{"formula": "tetragonal BeZn2P2", "sg": "P42/nmc", "xc": "r²SCAN+rVV10", "V/N [A^3/atom]": 16.0}
{"formula": "rhombohedral Fe2Co2Ni", "sg": "R-3m", "xc": "r²SCAN", "V/N [A^3/atom]": 11.3}
{"formula": "triclinic SeOBrCl", "sg": "P-1", "xc": "r²SCAN+D4", "V/N [A^3/atom]": 26.5}
{"formula": "orthorhombic TlCuZrSe3", "sg": "Cmcm", "xc": "r²SCAN", "V/N [A^3/atom]": 24.1}
{"formula": "tetragonal MgTa4C5", "sg": "I4/mmm", "xc": "r²SCAN", "V/N [A^3/atom]": 11.1}
{"formula": "trigonal KTaF6", "sg": "P312", "xc": "r²SCAN0", "V/N [A^3/atom]": 19.0}
{"formula": "orthorhombic Be4Si2O7F2", "sg": "Imm2", "xc": "GGA-PBE", "V/N [A^3/atom]": 11.3}
{"formula": "rhombohedral AgBiTe2", "sg": "R-3m", "xc": "r²SCAN", "V/N [A^3/atom]": 29.7, "measured": "AgBiTe2 (P-3m1): volume 29.89 Å³/atom (diffraction)"}